Computed values

| Compound | Space group | Functional | Average volume per atom [Å^3/atom] | lab value |
|---|---|---|---|---|
| LaNiCuSi₂ | I4̄m2 | r²SCAN | 16.6 | - |
| BaHf₂F₁₀ | C2/c | r²SCAN | 15.2 | - |
| LaMo₆Se₄S₄ | P1 | r²SCAN | 20.1 | - |
| HfZr4Zn5 | P4/mmm | r²SCAN | 18.2 | - |
| C₇H₈ClNO₃S | Cc | r²SCAN+rVV10 | 10.0 | volume 10.41 Å³/atom (173 K, diffraction) |
| ZrNiCuAl | F4̄3m | r²SCAN | 14.5 | - |
| Na3PaPu2Se6 | C2/m | r²SCAN+rVV10 | 26.4 | - |
| VMoB₂ | Amm2 | r²SCAN | 9.7 | - |
| CaNi₁₂ | I4/mmm | r²SCAN | 11.9 | - |
| Fe₅CoGa₂ | Pbam | r²SCAN | 12.1 | - |
| CsPmMo₂O₈ | P3̄m1 | r²SCAN | 22.2 | - |
| Rb2SbCl3F2 | P-1 | r²SCAN+rVV10 | 25.4 | volume 26.12 Å³/atom (diffraction) |